Computed values

| crystal | symmetry | method | remark | average volume per atom [Å^3/atom] | expt. |
|---|---|---|---|---|---|
| ScPtAg | P21/m | hybrid DFT (HSE06) | - | 18 | - |
| tetragonal barium titanium oxide | #99 | AM05 | - | 13 | volume 12.85 Å³/atom (diffraction) |
| intermetallic Ti$_{2}$GaSn$_{3}$ | #6 | DFT (r2SCAN) | - | 20 | - |
| CaLa3Rh4Sn8 | Cm | hybrid DFT (HSE06) | - | 23 | - |
| Sc$_{2}$AsPO$_{6}$ | #160 | DFT (r2SCAN) | - | 14 | - |
| intermetallic Mn$_{2}$Pd$_{3}$ | #139 | DFT (PBEsol) | not the ground state | 14 | - |
| VTe$_{4}$ (vanadium telluride) | #124 | PET-MAD-S 1.6 (machine-learned potential) | - | 29 | - |
| YAuSi (yttrium gold silicide) | #186 | PET-OMAD-S (machine-learned potential) | - | 20 | volume 20.03 Å³/atom (diffraction) |
| strontium pyroantimonate | #36 | SevenNet-l3i5 (machine-learned potential) | - | 15 | - |
| Mn6SiGe3 | R3m | PET-OMat-S (machine-learned potential) | - | 14 | - |
| orthorhombic AGS | - | r2SCAN+D3(BJ)-ATM | - | 21 | AgGaS2 (I-42d): volume 21.15 Å³/atom (diffraction) |
| SnZrBr$_{6}$ (tin zirconium bromide) | #148 | hybrid DFT (HSE06) | - | 34 | - |